Computed values

Within DFT-HSE06, a (0 1 0) slab of ordered PbS0.2Se0.6Te0.2 (space group Cm) (film thickness 6.5 Å) is found to have a computed band gap of 1.13 eV.

Within DFT-r2SCAN, I substituting for S (3-fold site) in AgPbAsS3 (space group P21/c) (1 in 12) is found to have a substitutional energy of 0.70 eV.

A neutral oxygen vacancy defect (VO) (site 3 of 7) in lithium bismuth niobium oxide (LiBi4Nb3O14) (space group C2/c) (44 atoms/cell) was studied in DFT-PBEsol, where its computed max. energy gap near EF equals 1.669 eV and its computed HOMO-LUMO energy gap ΔEHL equals 0.763 eV. In experiments on undoped LiBi4Nb3O14 (C2/c), the band gap is 3.0 eV (UV-visible spectra).

Within DFT-r2SCAN, the (100) surface of Zr3TiN4 (space group I4/mmm) (6.7 Å film) is found to have an average nearest-neighbor distance of 2.180 Å, a distance between the top and bottom atomic planes of the slab of 4.660 Å and a shortest interatomic distance of 2.026 Å.

AgRh5Co6Al4 intermetallic (space group Cm) was studied in DFT-r2SCAN (remark: doubtful: it relaxed to a cell whose proportions differ from the given one's by over 8%), where its E_form equals -0.37 eV atom⁻¹.

Within DFT-r2SCAN, Gd2Ge2O7 (space group C2/m) is found to have a maximum local spin moment of 6.751 μB.

A (010) surface slab of NbPd2 intermetallic (~10 Å thick, outermost Pd replaced by Ag) was studied in HSE12, where its DOS near EF (about ±0.2 eV) equals 0.426 states/eV per atom.

Within DFT-r2SCAN, IrCoNi4Al6 (space group I4mm) is found to have a DOS near EF (about ±0.4 eV) of 0.469 states/eV per atom.